| Compound | Space group | Case | Method | Remark | Result | lab value |
|---|---|---|---|---|---|---|
| ZnBe4Te5 | R3m | - | r2SCAN | - | crystallographic density Dx 5.16 g/cc; energy above the convex hull of competing phases 19 meV atom⁻¹; atomization energy per atom 3.27 eV per atom | - |
| CoNaO4Pt | P4122, tetragonal | - | r2SCAN | - | volume 11.2 Å³/atom | - |
| Ag4Al4Ba | I422, tetragonal | - | r2SCAN | - | G-modulus 35 GPa; Young's modulus (Y) 91 GPa | - |
| Ca2Hf5O12 | P-1, triclinic | - | an independent-particle absorption spectrum (r2SCAN, shifted to HSE06's gap) | - | calculated offset of the absorption edge above Eg 0.30 eV; optical birefringence at 589 nm 0.055; n(589 nm) 2.01 | - |
| β-strontium bromide | - | - | r2SCAN, without spin-orbit coupling, over all directions | - | electron band mass 0.34 m_0 | - |
| cesium orthovanadate (Cs3VO4) | Pnma, orthorhombic | temperature: 300 | Boltzmann equation in r2SCAN | - | mean fractional phonon linewidth at T = 300 K from r²SCAN Boltzmann transport calculations 13.93 % | - |
| AlBe4Pt | F-43m, cubic | - | r2SCAN | - | G-modulus 141 GPa; Young's modulus (Y) 330 GPa | - |
| AlPSe2Zn2 | Cmc21, orthorhombic | carriers: electrons | full matrix elements in PBEsol, on HSE06's bands | - | μe from full e–ph matrix elements 760 cm2/V·s | - |
| Mn2O6Ti | P1, triclinic | - | r2SCAN | - | calculated energy gap 1.50 eV | - |
| Ag3Ga2InSe6 | I-4, tetragonal | - | r2SCAN+rVV10 | - | crystallographic density Dx 5.71 g/cc; energy above the convex hull of competing phases 1 meV atom⁻¹; atomization energy per atom 3.38 eV per atom | - |
| Fe6O7 | P21/c | - | r2SCAN+U | - | crystallographic density Dx 5.59 g/cc; energy above the convex hull of competing phases 59 meV atom⁻¹ | - |
| AlAs4GeInMg | I-4, tetragonal | wavelength: 630, thickness: 500, diameter: 5, bias: 0, gap: HSE06, bands: semilocal | HSE06, with r2SCAN's spin-orbit correction | - | calculated band gap energy Eg of the photodiode material 1.08 eV | - |
| Pd3S | Cmcm, orthorhombic | - | LDA | - | formation enthalpy -0.28 eV per atom | - |
| GaSc2Si | Amm2, orthorhombic | spin-orbit: if heavy | r2SCAN | - | minimum over directions of the phonon-limited resistivity ρ at 300 K (r2SCAN, with SOC correction if any) 13.77 uOhm cm; ρ_max/ρ_min over directions (r2SCAN, SOC-corrected where applicable) 5.06; phonon contribution to the resistivity at 77 K from Ziman's formula with the r2SCAN functional and any spin-orbit coupling (SOC) correction 2.79 uOhm cm; relative increase in electron-phonon resistivity with temperature at 300 K in r²SCAN (spin-orbit correction included, if any) 0.388 % per K; Drude relaxation time at 300 K (r2SCAN, with any spin-orbit correction) 14.4 fs; ħω_p (r2SCAN, incl. any SOC correction) 3.63 eV | - |
| Be2P4SiSn | I-4, tetragonal | (110) face | r2SCAN | - | surface energy 1.08 J/m^2 | - |
| MnSi4Te2 | P-3m1 | - | r2SCAN+rVV10 | - | formation enthalpy -0.09 eV per atom | - |
| B4NbSc | Immm, orthorhombic | - | r2SCAN | - | formation enthalpy -0.95 eV per atom | - |
| CsPrS2 | R-3m, rhombohedral | (10-14) face | r2SCAN+rVV10 | 4f levels left out | E_vac − E_VBM 4.55 eV | - |
| Hf2InPt2Sb | I-42d, tetragonal | - | Meep, on r2SCAN with the gap of HSE06 | - | wire-grid extinction ratio (ER) at λ = 365 nm 48.9 dB; wire-grid polarizer transmittance at 365 nm 60 % | - |
| Ca2FO6Ta2 | Fd-3m, cubic | - | r2SCAN+rVV10 | - | volume 12.4 Å³/atom | volume = 12.86 Å³/atom (diffraction) |
| BaCu3LaSb4Th | P1, triclinic | - | AMSET without the carriers' screening of phonons (r2SCAN's bands fitted to HSE06's, with spin-orbit coupling) | - | AMSET-calculated hole mobility μh at 300 K 160 cm2/V·s; peak thermoelectric power factor (PF) for holes calculated with AMSET at 300 K 37.7 μW/(cm K²); Seebeck coefficient calculated with AMSET at 300 K and a hole concentration of 10¹⁹ cm⁻³ 319 uV/K; p-type zT_max at 300 K for an assumed κ_lat 0.64; second-best-axis μp at 300 K computed with AMSET 157 cm2/V·s; hole POP scattering rate at 300 K (undoped crystal) 17.6 per ps | - |
| AsBrZn2 | I-42d, tetragonal | temperature: 300 | Boltzmann equation in PET-MAD, on a structure that the potential relaxed and DFT didn't | - | mean frequency-normalised phonon linewidth at 300 K from MLIP-based Boltzmann transport 23.88 % | - |
| HfO4V | C2/m, monoclinic | - | r2SCAN+U | - | calculated smallest direct band-gap energy Eg,dir 1.48 eV | - |
| HoLiMgN4W | P21/c, monoclinic | - | HSE06 | 4f levels left out | calculated smallest direct band-gap energy Eg,dir 3.45 eV; calculated Eg (with SOC) 3.34 eV | - |
| Na8InGa17(N3)8N18 | Pm | - | HSE06 | - | calculated smallest direct band-gap energy Eg,dir 2.81 eV | - |
| marcasite-type FeSe2 | Pnnm | - | r2SCAN | - | crystallographic density Dx 7.19 g/cc; energy above the convex hull of competing phases 21 meV atom⁻¹; atomization energy per atom 3.54 eV per atom | density = 7.134 g/cm³ (ferroselite, 298 K, X-ray cell volume) |
| Li2MgNb4O8 | P2/m, monoclinic | - | r2SCAN | - | crystallographic density Dx 5.76 g/cc; energy above the convex hull of competing phases 30 meV atom⁻¹; atomization energy per atom 6.20 eV per atom | - |
| F6GaIn | Fm-3m, cubic | - | HSE06 | or more | smallest HSE06-calculated vertical energy difference between the electron band and the next band near the CB edge 3 eV; minimum direct CB1–CB2 splitting near the CBM (HSE06, up to 5 eV) 5.00 eV | - |
| ReS4TcTl2 | P1, triclinic | - | r2SCAN+rVV10 | - | G-modulus 11 GPa; Young's modulus (Y) 29 GPa | - |
| Bi2Nb3S12Ta3 | P321, trigonal | temperature: 300 | r2SCAN | - | 4-phonon to total scattering rate ratio for heat-carrying modes (phonon BTE, r2SCAN, 300 K) 6.2 %; κ-weighted median phonon MFP (r2SCAN, BTE, 300 K) 42.2 nm | - |
| BaGe3O17Si2Y4 | P21/m, monoclinic | - | HSE06 | - | calculated smallest direct band-gap energy Eg,dir 5.80 eV; crystallographic density Dx 4.57 g/cc; energy above the convex hull of competing phases 2 meV atom⁻¹ | - |
| AlGeS | R-3m, rhombohedral | - | r2SCAN+D4 | - | bulk modulus B0 40 GPa | - |